r2SCAN+rVV10 run on InMn2AgTe4 (space group I-42m) finished: atomic volume = 32 A^3/atom
HSEsol run on Al2Se3 (space group P1) finished: atomic volume = 25 A^3/atom; vs experimental value: Al2Se3 (Cc): volume = 24.63 Å³/atom (diffraction)
r2SCAN+rVV10 run on U2OSe2 (space group Pnma) finished: atomic volume = 23 A^3/atom
DFT-r2SCAN run on Sr2CuSbO6 (space group I4/m) finished: atomic volume = 12 A^3/atom
r2SCAN+U run on MnNi3CuO5 (space group Cm) finished: atomic volume = 10 A^3/atom
DFT-r2SCAN run on PbAgF6 (space group P42/m) finished: atomic volume = 12 A^3/atom
DFT-r2SCAN run on Pt2PdB2 (space group P63/mmc) finished: atomic volume = 12 A^3/atom
DFT-PBE run on NiBaGe (space group Pnma) finished: atomic volume = 26 A^3/atom; vs experimental value: volume = 25.03 Å³/atom (293 K, diffraction)
DFT-r2SCAN run on Y2Te3 (space group Cmcm) finished: atomic volume = 32 A^3/atom
r2SCAN+D3 run on MgF2·5H2O (space group Pbcn) finished: atomic volume = 8 A^3/atom
r2SCAN+U run on CoLiBO3 (space group P-1) finished: atomic volume = 10 A^3/atom
HSEsol run on HgNa2GeTe4 (space group I-42m) finished: atomic volume = 29 A^3/atom
DFT-PBE run on CaKPS4 (space group P21) finished: atomic volume = 26 A^3/atom
DFT-r2SCAN run on CuKSeF (space group P4/nmm) finished: atomic volume = 22 A^3/atom
DFT-PBE run on Na2CrO4 (space group Fd-3m) finished: atomic volume = 13 A^3/atom; vs experimental value: Na2CrO4 (Cmcm): volume = 13.84 Å³/atom (diffraction)
DFT-r2SCAN run on CaC2 (space group C2/m) finished: atomic volume = 16 A^3/atom; vs experimental value: CaC2 (P-1): volume = 16.32 Å³/atom (diffraction)
DFT-PBE run on Ga3NbZr2Sc2 (space group I4/m) finished: atomic volume = 19 A^3/atom
DFT-r2SCAN run on LiGd2BeAl2 (space group C2/m) finished: atomic volume = 20 A^3/atom
DFT-r2SCAN run on BaRh2Sb2 (space group I4/mmm) finished: atomic volume = 25 A^3/atom
DFT-r2SCAN run on Gd2CH2 (space group P-3m1) finished: atomic volume = 15 A^3/atom
DFT-r2SCAN run on Fe2ZrH4 (space group I41/a) finished: atomic volume = 8 A^3/atom
DFT-r2SCAN run on Tl3Fe3O9B2 (space group P321) finished: atomic volume = 14 A^3/atom
DFT-r2SCAN run on MnY2Si2 (space group C2/m) finished: atomic volume = 20 A^3/atom
r2SCAN+rVV10 run on Bi2LaLi (space group P4/nmm) finished: atomic volume = 28 A^3/atom
DFT-PBE run on TmAu (space group Cmcm) finished: atomic volume = 23 A^3/atom; vs experimental value: TmAu (Pm-3m): volume = 21.73 Å³/atom (diffraction)
DFT-r2SCAN run on ZnTi2B2 (space group Cmmm) finished: atomic volume = 11 A^3/atom
r2SCAN+rVV10 run on VK4I6 (space group Im-3m) finished: atomic volume = 43 A^3/atom
DFT-PBE run on CoSb2 (space group Pa-3) finished: atomic volume = 21 A^3/atom
DFT-r2SCAN run on CrLiRbO4 (space group P63) finished: atomic volume = 16 A^3/atom; vs experimental value: volume = 16.92 Å³/atom (diffraction)
DFT-r2SCAN run on Ba3Pd2Ag4Ge6 (space group I4/mmm) finished: atomic volume = 22 A^3/atom
r2SCAN+U+rVV10 run on V2CoCl6 (space group Pnn2) finished: atomic volume = 21 A^3/atom
DFT-r2SCAN run on Mn2TaB4 (space group Immm) finished: atomic volume = 9 A^3/atom